Calculated properties

We ran DFT (PBEsol) on Fe$_{3}$CoNi in R3m (P = 1.5 GPa) (remark: doubtful) and found that its magnetic moment per atom is 1.6 μ_B/atom.
We ran LDA+U on H2NiO2 in P-3m1 and found that its magnetic moment per atom is 0.4 μ_B/atom.
We ran rSCAN on BaTi2HfO6 in R32 (at 6 GPa) and found that its magnetic moment per atom is 0.2 μ_B/atom.
We ran DFT (PBEsol) on Na2Mn2AsSb in P4mm (-1.5% biaxial strain in the (001) plane) and found that its magnetic moment per atom is 0.0 μ_B/atom.
We ran DFT (PBEsol) on LaEuP2O8 in I-4m2 (+1% biaxial strain in the (110) plane) and found that its magnetic moment per atom is 0.5 μ_B/atom.
We ran WC on La$_{2}$TiCoO$_{6}$ in Fm$\bar{3}$m (P = 16 GPa) and found that its magnetic moment per atom is 0.1 μ_B/atom.
We ran PBE+U on BiSbV$_{2}$O$_{8}$ in Imm2 and found that its magnetic moment per atom is 0.0 μ_B/atom.
When NiFe in P4mm (biaxially strained by -1% in the (001) plane) is calculated with DFT (PBEsol), the magnetic moment per atom is 1.6 μ_B/atom. In the lab, unstrained Fe0.5Ni0.5 (alloy, Fm-3m) shows a saturation moment per atom of 1.69 μB (experimental value quoted from Swartzendruber et al.).